DFT results

With r2SCAN, from the Fermi surface, we obtain for Mn5Co6Ge [Immm] an average plasma frequency of 2.70 eV.
With r2SCAN, we obtain for monoclinic BaZr2F10 [C2/c, monoclinic] a bulk modulus K of 39 GPa.
Calculations on the tetragonal PtAu(0 0 1) surface [P4/nmm, tetragonal] (slab: large) with RPBE yield a ΔE_O (RPBE) of 2.84 eV, an OH adsorption energy (RPBE) of 1.15 eV and a RPBE adsorption energy of O relative to that of OH of 1.69 eV.
Calculations on cubic Pd5Se8 [F-43m, cubic] with r2SCAN yield a V/N of 22.2 A^3/atom.
With r2SCAN+U+rVV10, we obtain for triclinic CuV(PO4)2 [P-1, triclinic] a calculated band-gap energy of 1.39 eV.
With r2SCAN+rVV10, we obtain for rock-salt lanthanum phosphide [Fm-3m, cubic] a density of 5.09 g/cc, a formation energy with respect to competing phases of -237 meV/atom and a cohesive energy Ec of 5.71 eV per atom. Experimentally, LaP (Fm-3m) has a density of 5.22 g/cm³ and a cohesive energy of 1050 kJ/mol (heats of formation).
With r2SCAN, we obtain for the (311) surface of W7Mo24Zn [Fm-3m] a γ_surf of 3.35 J/m^2.
With r2SCAN, we obtain for the L12 MnNi3(1 1 1) surface [Pm-3m, cubic] a r2SCAN molecular adsorption energy of H2O of -0.48 eV.
Calculations on trigonal ScHf3N2 [P-3m1, trigonal] with r2SCAN yield a V/N of 15.6 A^3/atom.
Calculations on tetragonal AgIn2AsS2 [I-4m2, tetragonal] with r2SCAN yield a G of 19 GPa and a Young's modulus (Y) of 51 GPa.
Calculations on Hf8C2O [C2/m] with the RPA on formation and cohesion (on r2SCAN's orbitals) yield a formation energy in the random phase approximation of -0.83 eV per atom and a RPA cohesive energy of 6.96 eV per atom.
Calculations on Hf7SiO16 [P1] with SCAN yield a net magnetization of 0.00 μB per atom.
Calculations on the tetragonal CaFeSi(0 0 1) surface [P4/nmm, tetragonal] with RPBE yield a ΔE_O (RPBE) of -1.59 eV.
Calculations on the tetragonal Cd5OS4(2 1 0) surface [I-4, tetragonal] with r2SCAN+rVV10 yield an ionization potential of 6.20 eV.
With r2SCAN0, we obtain for triclinic Sr8LaZr7O24 [P-1, triclinic] a density of 5.49 g/cc and a formation energy with respect to competing phases of 70 meV/atom.
With r2SCAN, we obtain for cubic ordered Ba0.5Sr0.5MoO3 [Fm-3m, cubic] a bulk modulus K of 188 GPa.
With r2SCAN, we obtain for trigonal LaScNiP2 [P-3m1, trigonal] a bulk modulus K of 111 GPa.
Calculations on the (111) surface of Lu2Mo4O15 [P21/c] with r2SCAN yield a γ_surf of 0.54 J/m^2.
With HSE06, we obtain for tetragonal MgInGaS4 [P4_122, tetragonal] a calculated band-gap energy of 2.06 eV.
With HSE06, we obtain for tetragonal copper aluminum ditelluride (CuAlTe2) [I-42d, tetragonal] a calculated band-gap energy of 2.21 eV. Experiment gives it a band gap of 2.06 eV.
Calculations on BaLu2Se4 [Pnma] with HSE06 yield a calculated smallest direct gap of 2.13 eV and a calculated energy gap including spin-orbit interaction of 2.01 eV.
Calculations on a neutral indium vacancy in tetragonal LaPdIn5 [P4/mmm, tetragonal] (In-rich) with r2SCAN yield an E_f of 0.86 eV.
With PBEsol, we obtain for the triclinic Ti5Sn5O14(0 1 0) surface [P1, triclinic] (remark: may be polar) a γ_surf of 0.51 J/m^2.
With r2SCAN, against HSE06's band edges, we obtain for interstitial Al in CaMgTi2O6 [R3] a trap depth of the deepest defect level, relative to the nearest band edge of 1.34 eV.